Calculated properties

When GaAlN$_2$ [P3m1, No. 156] is calculated with HSE06 hybrid DFT, the computed direct band gap is 3.991 eV.
When a freestanding sheet of Sn$_3$PbO$_4$ is calculated with HSE06@PBE, the computed direct band gap is 3.592 eV.
We ran HSE06@PBE on scheelite WSrO$_4$ [I4$_1$/a, No. 88] (-4.5% (001) biaxial strain) and found that its computed direct band gap is 6.389 eV.
When K5LiSe3 [P-62m] is calculated with r²SCANh, the computed direct band gap is 2.345 eV.
When AlKRb$_2$F$_6$ [Fm$\bar{3}$m, No. 225] is calculated with HSEsol, the computed direct band gap is 8.801 eV.
We ran HSE06 hybrid DFT on InYO$_3$ [R32, No. 155] and found that its computed direct band gap is 4.374 eV.
When CsNaF2 [R-3m] is calculated with DFT (PBEsol), the computed direct band gap is 5.633 eV.
We ran DFT (PBE) on LiNa$_5$S$_6$ [Amm2, No. 38] (+2.4% biaxial strain parallel to (010), zero out-of-plane strain) and found that its computed direct band gap is 1.623 eV.
We ran HSE06@PBE on Ga$_2$InBN$_4$ [Cm, No. 8] (pressurized to 5 GPa) and found that its computed direct band gap is 2.385 eV.
When MgSiN$_2$ [P3m1, No. 156] (at the lattice parameters of MgGeN$_2$) is calculated with DFT (PBE), the computed direct band gap is 0.872 eV. When MgSiN2 (Pna21) is measured, the smallest direct gap is 6.35 eV (film, optical transmittance).
We ran DFT (PBEsol) on HfP$_2$S$_6$ [Fdd2, No. 43] and found that its computed direct band gap is 2.322 eV.
When Ga3AlO6 [Cm] (+2% uniaxial strain along [001]) is calculated with DFT-LDA, the computed direct band gap is 2.709 eV. As measured, Al0.5Ga1.5O3 (alloy, monoclinic beta, C2/m) has a band gap of 5.15 eV (film, XPS energy loss onset).
We ran HSE03 on Sr3MgO4 [P4/mmm] and found that its computed direct band gap is 4.388 eV.
When Li6TaNbO16 [C2] is calculated with HSE06@PBE, the computed direct band gap is 4.564 eV.
When GaLiCs$_2$H$_4$F$_2$ [C2/m, No. 12] (uniaxial [001] strain of +2%) is calculated with DFT-LDA, the computed direct band gap is 2.289 eV.
When Ga$_2$AlP$_3$ [Cc, No. 9] is calculated with DFT-LDA, the computed direct band gap is 1.821 eV.
We ran HSE06 hybrid DFT on TiSnPb$_2$O$_6$ [Pmm2, No. 25] and found that its computed direct band gap is 3.432 eV.
When GaIn$_3$O$_6$ [R3, No. 146] (+3% biaxial strain parallel to (0001), zero out-of-plane strain) is calculated with PBE0@PBE, the computed direct band gap is 2.951 eV.
We ran r2SCAN meta-GGA on GaInN$_2$ [P3m1, No. 156] and found that its computed direct band gap is 0.679 eV. Experiment gives In0.5Ga0.5N (alloy, wurtzite, P63mc) a band gap of 1.75 eV (film, 295 K, optical absorption).
When Sn$_2$Cs$_2$Cl$_3$Br$_3$ [P$\bar{4}$m2, No. 115] is calculated with HSE06@PBE, the computed direct band gap is 1.237 eV. Experimentally, CsSnCl1.5Br1.5 (alloy, Pm-3m) has a band gap of 2.26 eV (diffuse reflectance).
We ran HSEsol on zinc-blende BP and found that its computed direct band gap is 4.338 eV. As measured, BP (F-43m) has a smallest direct gap of 4.25 eV (film, photo- and electroreflectance).
We ran GW (G0W0 from PBE) on cubic perovskite SnCsBr$_3$ and found that its computed direct band gap is 1.385 eV.
We ran DFT (PBE) on GaCsS$_2$-mC16 [C2/c, No. 15] (uniaxial [010] strain of -1%) and found that its computed direct band gap is 3.021 eV.
We ran HSE06@PBE on alpha-CsCl [Pm-3m] (+0.75% biaxial strain in the (110) plane) and found that its computed direct band gap is 6.231 eV. Experiment gives unstrained CsCl (CsCl type, Pm-3m) a band gap of 8.3 eV (mostly low-temperature values).